Formula; Space group; System; Functional; Remark; Result; experiment
cubic CsCdCl3; Pm-3m; +1% biaxial strain in the (001) plane; DFT-LDA; -; "E_strained − E_unstrained 1.011 meV atom⁻¹; ⟨σ_∥⟩ (tension positive) 0.824 GPa"; -
K3ScI6; Fm-3m; -; DFT-LDA; doubtful: it includes the strain energy of another functional's geometry; E_f -1.57 eV per atom; -
LaLuY₂O₆; No. 156; -2.25% (0001) biaxial strain; HSE06@PBE; -; calculated minimum direct band gap 6.225 eV; -
wurtzite LiCl; -; -; DFT (PBEsol); -; "volumetric mass density 1.749 g/cm3; average nearest-neighbor distance ⟨d_NN⟩ 2.355 Å; lattice parameter a 3.882 Å; lattice constant c 6.167 Å; average Li-site bond length (4 nearest neighbors) 2.356 Å"; "LiCl (Fm-3m): density = 2.1 g/cm³ (298 K); LiCl (P63mc): a = 3.852, c = 6.118 Å (film, 223 K, powder X-ray diffraction)"
HfPtS₂Te₂; -; nanosheet; r2SCAN meta-GGA; doubtful; CBM depth below vacuum 4.54 eV; -
SrZrO₃; No. 8; in the unit cell of CaZrO₃; vdW-DF2; -; orientationally averaged effective hole mass (harmonic average) 3.158 m_0; -
Ba₂CeCrS₆; No. 123; -; DFT (PBEsol); -; E_f -1.41 eV per atom; -
W2SeTe3; P3m1; +3.6% biaxial strain in the (0001) plane; rVV10; -; "lattice parameter a 3.661 Å; lattice constant c 13.73 Å; volumetric mass density 8.642 g/cm3; average nearest-neighbor distance ⟨d_NN⟩ 2.734 Å; shortest Se–X distance (X in the first shell) 2.638 Å; maximum first-shell bond length around selenium 2.638 Å"; -
MgBiSbSe₄; No. 12; uniaxial strain ε = +2% along [100]; MACE-MPA-0+D3(BJ) (machine-learned potential); -; "E_strained − E_unstrained 1.389 meV atom⁻¹; longitudinal stress in uniaxial tension (+) or compression (−) 0.854 GPa"; -
YSc₂Ga₂N₅; No. 160; -; MACE-MPA-0 (machine-learned potential); -; volume per atom 11.3 A^3/atom; -
K₂Te₃; No. 62; -; DFT-LDA; -; volume per atom 35.1 A^3/atom; volume = 37.70 Å³/atom (diffraction)
Zr₃VS₈; No. 10; -; r2SCAN+rVV10; -; magnetization M 0.08 μ_B/atom; -